Calculated properties

HSE12s predicts that WMoRu (P4/nmm, No. 129) has a computed band gap of 0.00 eV. DFT (r2SCAN) gives Ta2WCo (Fm-3m) (on the lattice of Ta2WRu) a lowest optical phonon at the zone centre (negative if imaginary) of 144.8 cm⁻¹. DFT (PBEsol) predicts that Na2MgZrSe4 (P2/m, No. 10) (+1% biaxial strain in the (010) plane) (remark: doubtful) has a mean electronic relative permittivity of 8.165 and a long-wavelength refractive index (mean over directions) of 2.857. DFT (r2SCAN) gives YZr2N3 (I4/mmm, No. 139) (-0.5% biaxial strain in the (001) plane) (remark: without LO-TO splitting) a highest zone-center phonon of 496 cm⁻¹. PBEsol+DMFT predicts that Y3PtNi2 (P4/mmm, No. 123) has a computed band gap of 0.00 eV. DFT-LDA predicts that SrPdCuGe2 (I-4m2, No. 119) has a lowest optical phonon at the zone centre (negative if imaginary) of 43.52 cm⁻¹. PBEsol+DMFT predicts that HfTiNi2Ge4 (P4mm, No. 99) (at 10 GPa) has a largest lasting moment of a d shell in the paramagnet of 0.137 μB, a largest instantaneous moment of a d shell of 1.626 μB and a mass enhancement of the quasiparticles of 1.212. DFT (PBEsol) gives CsKCdO2 (C2/m, No. 12) an elastic Debye temperature of 213.2 K. DD-r2SCANH gives ZnAl2Se4 (P-42m) a computed smallest direct gap of 3.548 eV. When ZnAl2Se4 (I-4) is measured, the band gap is 3.52 eV (at 13 K, by optical spectroscopy, on a single crystal). PET-OMAD-S (machine-learned potential) gives YScV2O8 (I-4, No. 82) a transverse speed of sound in a polycrystal of 3.519 km/s and an elastic Debye temperature of 530.0 K. DFT (r2SCAN) gives YTiNO2 (I212121, No. 24) a formation energy of -2.97 eV per atom. hybrid DFT (HSE06) predicts that Ba2ScAuO6 (Fm-3m, No. 225) has a computed smallest direct gap of 3.103 eV, a shear modulus (Hill average) of 90.62 GPa, a Young's modulus (Hill average) of 227.1 GPa, an elastic constant C11 of 274.7 GPa, an elastic constant C12 of 92.37 GPa and an elastic constant C44 of 90.26 GPa.